Computed values

| Compound | Space group | System | measured | Method | Result |
|---|---|---|---|---|---|
| RuGe₂ | C2/m, no. 12 | - | - | PET-OMat-S (machine-learned potential) | modulus of rigidity (Hill average) 87.30 GPa; E_VRH 217.2 GPa; ν_VRH 0.244; longitudinal sound speed in the polycrystalline material 5.480 km s⁻¹; isotropic aggregate V_S 3.189 km s⁻¹; θ_D from the mean sound velocity 419.0 K |
| Ba2SrInO | P4/mmm | - | - | MACE-MPA-0 (machine-learned potential) | modulus of rigidity (Hill average) 21.17 GPa; E_VRH 52.64 GPa; elastic stiffness coefficient c11 54.20 GPa; elastic stiffness coefficient c12 17.78 GPa; elastic stiffness coefficient c13 25.99 GPa; elastic stiffness coefficient c33 62.63 GPa |
| CoPt5Cu4 | P4/mmm | - | - | PET-OMat-S (machine-learned potential) | modulus of rigidity (Hill average) 67.79 GPa; E_VRH 181.4 GPa; elastic stiffness coefficient c11 309.2 GPa; elastic stiffness coefficient c12 112.0 GPa; elastic stiffness coefficient c13 155.5 GPa; elastic stiffness coefficient c33 220.6 GPa |
| Mg₄Pt₂PdZn | R-3m, no. 166 | - | - | PET-OMat-S (machine-learned potential) | modulus of rigidity (Hill average) 29.05 GPa; E_VRH 78.94 GPa; elastic stiffness coefficient c11 159.2 GPa; elastic stiffness coefficient c12 71.49 GPa; elastic stiffness coefficient c13 49.36 GPa; elastic stiffness coefficient c33 180.5 GPa |
| Hg₃SeTe₂ | C2, no. 5 | - | - | GGA-PBEsol | modulus of rigidity (Hill average) 14.65 GPa; E_VRH 38.04 GPa; ν_VRH 0.299; longitudinal sound speed in the polycrystalline material 2.366 km s⁻¹; isotropic aggregate V_S 1.268 km s⁻¹ |
| HgInSbSe | R3m | on the lattice of CdInSbSe | - | GGA-PBEsol | modulus of rigidity (Hill average) 17.13 GPa; E_VRH 45.84 GPa; elastic stiffness coefficient c11 72.55 GPa; elastic stiffness coefficient c12 34.10 GPa; elastic stiffness coefficient c13 32.33 GPa; elastic stiffness coefficient c33 83.11 GPa |
| Ba₂HfOS₃ | Immm, no. 71 | - | - | r²SCAN | modulus of rigidity (Hill average) 39.31 GPa; E_VRH 100.4 GPa; ν_VRH 0.277; longitudinal sound speed in the polycrystalline material 4.788 km s⁻¹; isotropic aggregate V_S 2.659 km s⁻¹ |
| Pb₆SSeTe₄ | Cm, no. 8 | - | - | MACE-MPA-0 (machine-learned potential) | modulus of rigidity (Hill average) 17.67 GPa; E_VRH 45.41 GPa; ν_VRH 0.285; longitudinal sound speed in the polycrystalline material 2.750 km s⁻¹; isotropic aggregate V_S 1.509 km s⁻¹; θ_D from the mean sound velocity 155.8 K |
| perovskite KTaO₃ | - | - | shear modulus 124 GPa, Young's modulus 316 GPa, C11 434.4 GPa (cubic perovskite, single crystal, Brillouin scattering), C12 103 GPa (cubic, single crystal, 298 K), C44 109 GPa (at room temperature) | GGA-PBEsol | modulus of rigidity (Hill average) 128.9 GPa; E_VRH 319.4 GPa; elastic stiffness coefficient c11 455.6 GPa; elastic stiffness coefficient c12 78.02 GPa; elastic stiffness coefficient c44 99.41 GPa |
| Zr₄AlSiC₂ | P-6m2, no. 187 | - | - | SevenNet-l3i5 (machine-learned potential) | modulus of rigidity (Hill average) 70.66 GPa; E_VRH 180.1 GPa; elastic stiffness coefficient c11 226.4 GPa; elastic stiffness coefficient c12 90.58 GPa; elastic stiffness coefficient c13 91.87 GPa; elastic stiffness coefficient c33 197.3 GPa |
| In2PAs | Pm | - | - | PET-MAD-S 1.6 (machine-learned potential) | modulus of rigidity (Hill average) 26.75 GPa; E_VRH 69.89 GPa; ν_VRH 0.306; theoretical Vickers hardness (H_v, empirical model) 4.039 GPa; longitudinal sound speed in the polycrystalline material 4.313 km s⁻¹; isotropic aggregate V_S 2.278 km s⁻¹ |
| Sr₂HgPBi | P2₁/m, no. 11 | - | - | MACE-MPA-0 (machine-learned potential) | modulus of rigidity (Hill average) 15.23 GPa; E_VRH 39.29 GPa; ν_VRH 0.290; longitudinal sound speed in the polycrystalline material 2.914 km s⁻¹; isotropic aggregate V_S 1.586 km s⁻¹; θ_D from the mean sound velocity 162.9 K |
| Hf₄CN₂ | P1, no. 1 | ordered, space group P1, 75% unlike pairs | - | MACE-MPA-0 (machine-learned potential) | modulus of rigidity (Hill average) 121.0 GPa; E_VRH 310.8 GPa; maximum phonon frequency at Γ (simulation cell) 586.5 cm-1; total-energy difference E − E(ordered C2/m) -11.56 meV atom⁻¹; ν_VRH 0.284; longitudinal sound speed in the polycrystalline material 5.530 km s⁻¹ |
| Ti₄WCo | Cmmm, no. 65 | - | - | MACE-MPA-0 (machine-learned potential) | modulus of rigidity (Hill average) 46.11 GPa; E_VRH 124.7 GPa; ν_VRH 0.352; longitudinal sound speed in the polycrystalline material 5.065 km s⁻¹; isotropic aggregate V_S 2.422 km s⁻¹; θ_D from the mean sound velocity 326.7 K |
| CaTa₂O₆ | P4/mmm, no. 123 | - | - | GGA-PBEsol | modulus of rigidity (Hill average) 96.02 GPa; E_VRH 250.3 GPa; elastic stiffness coefficient c11 449.7 GPa; elastic stiffness coefficient c12 58.07 GPa; elastic stiffness coefficient c13 106.9 GPa |
| K₂FeSe₂ | Ibam, no. 72 | - | - | r²SCAN | modulus of rigidity (Hill average) 11.27 GPa; E_VRH 29.47 GPa; largest atomic spin magnetic moment 3.428 μ_B; ν_VRH 0.307; longitudinal sound speed in the polycrystalline material 3.478 km s⁻¹; isotropic aggregate V_S 1.835 km s⁻¹ |